Calculated properties

chromium titanium tantalum oxide (CrTiTaO6) (P42nm, #102) was studied in r2SCAN+U, where its crystal density equals 6.48 g/cc and its energy above the lowest-energy combination of other phases equals -1 meV/atom. Within DD-RSH-CAM with spin-orbit coupling, gallium tin oxide (GaSnO3) (P-31m, #162) is found to have a computed DD-RSH-CAM minimum direct gap minus fundamental gap of 0.01 eV. the Pd-Ga-Sn compound Pd14GaSn (P4/mmm, #123) was studied in r²SCAN, where its modulus of rigidity equals 42 GPa and its modulus of elasticity in tension equals 117 GPa. magnesium cadmium zinc sulfide (Mg2CdZnS4) (Pmn21, #31) (temperature: 300) was studied in r2SCAN+rVV10, where its κ_ph ∥ c (300 K, BTE, r2SCAN) equals 7.54 W m-1 K-1. InZnAsSe (R3m, #160) was studied in r²SCAN, where its electronic dielectric permittivity ε_el (r2SCAN meta-GGA) equals 9.11. Ca2CuSb2O8 (C2/m) was studied in r2SCAN+U, where its bulk modulus B_0 equals 120 GPa. Within r²SCAN, the Zr-Ni-Cu-Zn compound ZrNiCuZn (F-43m, #216) is found to have a crystal density of 8.12 g/cc, an energy above the lowest-energy combination of other phases of 49 meV/atom, an atomisation energy per atom of 4.22 eV atom⁻¹ and an electronic density of states at the Fermi level N(E_F) of 0.76 per eV per atom. tetragonal CaTiO3 (I4/mcm) was studied in HSE06, where its volume equals 11.1 Å^3/atom. Experimentally, CaTiO3 (I4/mcm) has a volume of 11.76 Å³/atom (298 K, diffraction). Within r²SCAN, strontium platinum boride (SrPt2B) (P6222, #180) is found to have a crystal density of 11.64 g/cc, an energy above the lowest-energy combination of other phases of 40 meV/atom, an atomisation energy per atom of 5.60 eV atom⁻¹ and an electronic density of states at the Fermi level N(E_F) of 0.48 per eV per atom. Within HSE06, Na2ZrO6H6 (R-3, #148) is found to have a computed electronic band gap of 6.63 eV. Within the bands' velocities (r2SCAN, with PBEsol's spin-orbit correction), Hf3CdN (Cmcm) is found to have an unscreened plasma frequency (r2SCAN, spin-orbit corrected where applicable) of 3.47 eV. a (110)-oriented CsCl-type NiMn surface was studied in r²SCAN, where its surface energy σ equals 2.03 J m⁻². The (021) surface of ScTe5 (Cmcm) was studied in r2SCAN+D4, where its surface energy σ equals 0.23 J m⁻². copper magnesium indium sulfide (CuMg2InS4) (I-42m, #121) was studied in r2SCAN+rVV10, where its crystal density equals 3.40 g/cc, its energy above the lowest-energy combination of other phases equals 44 meV/atom and its atomisation energy per atom equals 3.96 eV atom⁻¹. Within Eliashberg theory (on r2SCAN's linear response, with PBEsol's spin-orbit correction), strontium palladium antimonide (Sr2Pd3Sb4) (I4/mmm, #139) is found to have a linear specific heat coefficient γ_el (r2SCAN, incl. any SOC correction) of 12.59 mJ/(mol K²), an anisotropic Eliashberg T_c (r2SCAN, with any spin-orbit correction) of 1.9 K, an electron-phonon coupling constant λ of 0.63, a superconducting transition temperature from isotropic Eliashberg theory of 1.2 K, a relative spread of the superconducting gap over the Fermi surface (r2SCAN, with any SOC correction) of 157 % and a clean-limit London penetration depth (r2SCAN, with any spin-orbit correction) of 71 nm. strontium actinium chromium oxide (SrAcCrO4) (I4mm, #107) was studied in r²SCAN, where its total magnetic moment per atom equals 0.00 Bohr magnetons per atom. BaPd2S4 (P21/m) was studied in r²SCAN, where its r2SCAN-BTE κ_l ∥ a at 300 K equals 2.66 W m-1 K-1, its b-axis κ_l at T = 300 K obtained by solving the BTE with the r²SCAN functional equals 3.69 W m-1 K-1, its κ_ph ∥ c (300 K, BTE, r2SCAN) equals 2.18 W m-1 K-1, its phonon MFP at 50% of cumulative κ_L at 300 K from the Boltzmann transport equation with r2SCAN equals 29.5 nm, its r2SCAN-BTE orientationally averaged lattice thermal conductivity at 300 K in the isotopically pure limit equals 2.86 W m-1 K-1 and its 4-phonon to total scattering rate ratio for heat-carrying modes (phonon BTE, r2SCAN, 300 K) equals 7.6 %. barium lanthanum aluminum oxide (BaLaAlO4) (P212121, #19) was studied in HSE06 (remark: without LO-TO splitting), where its ω_max(Γ) equals 795 cm⁻¹. Within Meep, on r2SCAN, the V-Co-Ni compound V6CoNi (Pm-3, #200) is found to have a contrast of the reticle's dense line/space pattern of 91.6 % and a mask-induced best-focus difference between two pitches of 14.4 nm. Within r2SCAN+rVV10, In4As3Te (I-42m) is found to have a volume of 31.0 Å^3/atom. Within r²SCAN, copper cadmium aluminum sulfide (CuCd2AlS4) (Cm, #8) (remark: with a line 97% as strong at 410 cm⁻¹) is found to have a wavenumber of the strongest IR band of 344 cm⁻¹. MnZnSi2O6 (P21/c, #14) was studied in r2SCAN+U, where its modulus of rigidity equals 52 GPa and its modulus of elasticity in tension equals 132 GPa. Within r²SCAN, scandium copper silicide (ScCuSi) (P-62m, #189) is found to have a spin polarization of the current (negative for minority spin) of 0.00 %, a lowest Drude plasma frequency in any crystal direction of 1.78 eV, a max. eigenvalue of the ω_p tensor of 2.74 eV, a ρλ product of 44.6 10⁻¹⁶ Ω m², a ρλ figure of merit along the optimum axis of 28.7 10⁻¹⁶ Ω m² and a worst-axis ρλ product of 61.7 10⁻¹⁶ Ω m². Within Boltzmann equation in the hybrid HSE06, ScAl3N4 (Amm2) (temperature: 300) is found to have an average κ_L at 300 K (HSE06, BTE) of 89.73 W m-1 K-1, a phonon thermal conductivity κ_ph in the direction where it is lowest, from the Boltzmann equation with HSE06 at 300 K of 72.89 W m-1 K-1, a ratio of maximum to minimum directional lattice thermal conductivity at 300 K from the Boltzmann transport equation with HSE06 of 1.67, an average phonon linewidth-to-frequency ratio at 300 K from the Boltzmann transport equation with HSE06 of 0.30 % and a proportion of lattice thermal conductivity due to interband phonon tunnelling at 300 K (Boltzmann transport, HSE06) of 0.00 %. nickel zirconium germanide (Ni2ZrGe) (Pnma, #62) (spin-orbit: if heavy) was studied in r²SCAN, where its r2SCAN square-wire resistivity ρ (w = 8 nm, T = 300 K, any SOC correction included) equals 56.9 μΩ·cm. CuCr2O4 (I41/amd) (start: HSE06) was studied in G0W0 from HSE06, where its bandgap from single-shot GW on top of HSE06 equals 2.69 eV, its minimum spin-conserving direct band gap (HSE06+G0W0) equals 2.82 eV, its spin splitting of the conduction band edge (HSE06+G0W0) equals 1.60 eV and its exchange splitting of the valence band maximum from G0W0 on top of HSE06 equals 1.15 eV. Within r²SCAN, kappa-phase Mo4Zr9B is found to have a crystal density of 7.30 g/cc, an energy above the lowest-energy combination of other phases of 35 meV/atom, an atomisation energy per atom of 5.84 eV atom⁻¹ and an electronic density of states at the Fermi level N(E_F) of 0.71 per eV per atom. Within strained cells' levels (r2SCAN, without spin-orbit coupling), calcium tin chloride (CaSnCl4) (C2/m, #12) is found to have an electron deformation potential of 2.0 eV. Within r²SCAN, gadolinium zirconium oxide (Gd2ZrO5) (C2/c, #15) is found to have a crystal density of 7.17 g/cc, an energy above the lowest-energy combination of other phases of 64 meV/atom and an atomisation energy per atom of 7.19 eV atom⁻¹. Within r2SCAN+rVV10, copper aluminum tin sulfide (CuAlSnS4) (Imma, #74) is found to have an E_f of -0.79 eV atom⁻¹. rubidium lutetium oxide (RbLuO2) (R-3m, #166) was studied in r²SCAN, where its r2SCAN-BTE κ_l ∥ a at 300 K equals 11.33 W m-1 K-1, its b-axis κ_l at T = 300 K obtained by solving the BTE with the r²SCAN functional equals 11.33 W m-1 K-1, its κ_ph ∥ c (300 K, BTE, r2SCAN) equals 5.09 W m-1 K-1, its phonon MFP at 50% of cumulative κ_L at 300 K from the Boltzmann transport equation with r2SCAN equals 21.3 nm, its r2SCAN-BTE orientationally averaged lattice thermal conductivity at 300 K in the isotopically pure limit equals 9.33 W m-1 K-1 and its 4-phonon to total scattering rate ratio for heat-carrying modes (phonon BTE, r2SCAN, 300 K) equals 13.4 %. Within r2SCANh, strontium gallium sulfide (SrGa2S4) (Fddd, #70) is found to have a total magnetic moment per atom of 0.00 Bohr magnetons per atom.